Longitudinal speed of sound: calculated and measured

corundum-type V2O3 (R-3c)
- calculated, LDA: 8.61 km/s
- calculated, PBEsol: 8.85 km/s
- calculated, r2SCAN: 7.97 km/s
- calculated, PBE: 8.16 km/s
- calculated, PBE+U: 8.09 km/s
- measured: 7.517 km/s (α-Al2O3 type (trigonal), single crystal, 273 K, Hill average, ultrasonic pulse)

half-Heusler ZrCoBi
- calculated, MACE-MPA-0 (machine-learned potential): 4.903 km/s
- calculated, PET-OMAD-S (machine-learned potential): 4.519 km/s
- calculated, r2SCAN: 4.71 km/s
- calculated, PBEsol: 4.687 km/s
- measured: 4.613 km/s (polycrystal, 295 K, ultrasonic speeds of sound)

galena (PbS)
- calculated, AM05: 3.64 km/s
- calculated, LDA: 3.742 km/s
- calculated, PBEsol: 3.671 km/s
- calculated, PET-MAD-S 1.6 (machine-learned potential): 3.548 km/s
- calculated, PET-OMAD-S (machine-learned potential): 3.354 km/s
- measured: 3460 m/s, or 3.46 km/s (NaCl type)
- measured: 4080 m/s, or 4.08 km/s (cubic, 298 K)
- measured: 3.649 km/s (295 K, Voigt-Reuss-Hill average of measured elastic constants)

rock-salt LiCl (Fm-3m)
- calculated, revPBE+D3: 5.83 km/s
- calculated, LDA: 5.821 km/s
- calculated, r2SCAN: 5.669 km/s
- calculated, AM05: 5.3 km/s
- calculated, PBEsol: 5.556 km/s
- measured: 5.256 km/s (rock salt, 295 K, Hill average of measured single-crystal constants, ultrasonic pulse)
- measured: 5.273 km/s (rock salt, 295 K, Hill average of measured single-crystal constants, ultrasonic pulse)
- measured: 5.26 km/s (NaCl structure, polycrystal, derived from elastic constants and density, VRH average)
- measured: 5.17 km/s (rock salt, 300 K, Hill average of measured single-crystal constants, ultrasonic pulse)

sillimanite (Al2SiO5)
- calculated, r²SCAN, from the elastic constants: 9.61 km/s
- calculated, r2SCAN: 9.61 km/s
- measured: 9.543 km/s (sillimanite, single crystal, 298 K, Hill average from single-crystal elastic constants, Brillouin scattering)
- measured: 9.35 km/s (sillimanite, single crystal, Reuss average from single-crystal constants, Brillouin scattering)
- measured: 9.6 km/s (sillimanite)

Tl2AgI3 (R-3)
- calculated, r²SCAN+rVV10: 2.18 km/s
- measured: 2.169 km/s (polycrystal, 96% dense, 300 K, pulse-echo)

TlCl (Pm-3m)
- calculated, PET-OMAD-S (machine-learned potential): 2.423 km/s
- calculated, PBEsol: 2.491 km/s
- calculated, PET-MAD-S 1.6 (machine-learned potential): 2.384 km/s
- calculated, LDA: 2.687 km/s
- calculated, PBE: 2.219 km/s
- measured: 2.276 km/s (CsCl type, 300 K, Hill average from single-crystal constants, ultrasonic pulse)

MgAl2O4 spinel
- calculated, r2SCAN: 9.79 km/s
- calculated, LDA: 9.65 km/s
- calculated, HSE06: 9.83 km/s
- calculated, AM05: 9.5 km/s
- calculated, PBEsol: 9.523 km/s
- measured: 9.76 km/s (spinel, single crystal, 298 K, Hill average from single-crystal elastic constants)
- measured: 9730 m/s, or 9.73 km/s (spinel, polycrystal)
- measured: 9.794 km/s (spinel, single crystal, 298 K, natural spinel disordered by heat treatment, isotropic average from single-crystal elastic constants, resonant ultrasound)
- measured: 9.93 km/s (spinel)

fluorite CdF2
- calculated, revTPSS: 4.81 km/s
- calculated, LDA: 5.118 km/s
- calculated, SevenNet-0 (machine-learned potential): 4.339 km/s
- calculated, SCAN: 5.02 km/s
- calculated, PBE: 4.61 km/s
- measured: 4.829 km/s (fluorite, 295 K, Hill average of single-crystal constants, ultrasonic pulse)
- measured: 4.838 km/s (fluorite, 295 K, Hill average of single-crystal constants, ultrasonic pulse)

C54 TiSi2 (Fddd)
- calculated, PET-OMat-S (machine-learned potential): 8.198 km/s
- calculated, r2SCAN: 8.69 km/s
- calculated, PBEsol: 8.668 km/s
- calculated, PET-OMAD-S (machine-learned potential): 8.099 km/s
- measured: 8.629 km/s (single crystal, Hill average of Nakamura's measured single-crystal elastic constants)

wüstite (FeO)
- calculated, LDA: 6.92 km/s
- calculated, r²SCAN+U: 6.39 km/s
- measured: 6.35 km/s (rock salt, polycrystal)

A15 Nb3Ga
- calculated, r2SCAN: 5.15 km/s
- measured: 5.87 km/s (300 K)

Pd (Fm-3m)
- calculated, PBEsol: 4.769 km/s
- calculated, PET-MAD-S 1.6 (machine-learned potential): 4.369 km/s
- calculated, revPBE+D3: 4.77 km/s
- calculated, SCAN: 4.61 km/s
- calculated, AM05: 4.804 km/s
- measured: 4.599 km/s (298 K, quasi-isotropic)
- measured: 4540 m/s, or 4.54 km/s (fcc, 293 K)
- measured: 4.68 km/s
- measured: 4372 m/s, or 4.372 km/s (polycrystal, 293 K)

chalcopyrite CuInTe2
- calculated, revTPSS: 3.52 km/s
- calculated, vdW-DF3-opt2: 3.48 km/s
- calculated, LDA: 3.7 km/s
- calculated, r2SCAN: 3.63 km/s
- calculated, PBEsol: 3.595 km/s
- measured: 3.516 km/s (polycrystal, 295 K, ultrasonic pulse-echo)
- measured: 3.52 km/s (at room temperature, by ultrasonic pulse-echo, on a polycrystal)

graphite (C) (P63/mmc)
- calculated, r²SCAN+rVV10: 11.9 km/s
- measured: 4.21 km/s (graphite, sample density 2.17 g/cm3)

rock-salt CoO (Fm-3m)
- calculated, PET-OMat-S (machine-learned potential): 6.348 km/s
- measured: 6.595 km/s (rock salt, single crystal, 303 K, Hill average from single-crystal constants, ultrasonic pulse)